Simulation summary

compound; symmetry; measured; functional; volume [Å³ per atom]
monoclinic TiC5H5Cl3; #11; volume = 14.71 Å³/atom (296 K, diffraction); r2SCAN+rVV10; 13.9
orthorhombic HfInAgTe3; #63; -; r2SCAN+rVV10; 28.2
NiPd2O2(SeO4); C2/c; -; r2SCAN+U; 11.3
monoclinic TaTlO4; #13; -; r2SCAN; 12.8
orthorhombic SnPdMg; #62; -; r2SCAN; 20.2
orthorhombic AgRhCa; #74; -; r2SCAN; 19.3
tetragonal CoFeY2Si2; #115; -; r2SCAN; 17.6
Mg3In; I4/mmm; -; r2SCAN; 22.4
trigonal TbGdO2Se; #156; -; r2SCAN; 17.8
triclinic Hg2LiBr5; #1; -; r2SCAN+rVV10; 29.1
SrMnSb2; P4/nmm; -; r2SCAN+rVV10; 27.9
Ba4Pt3O9; P1; -; r2SCAN; 15.9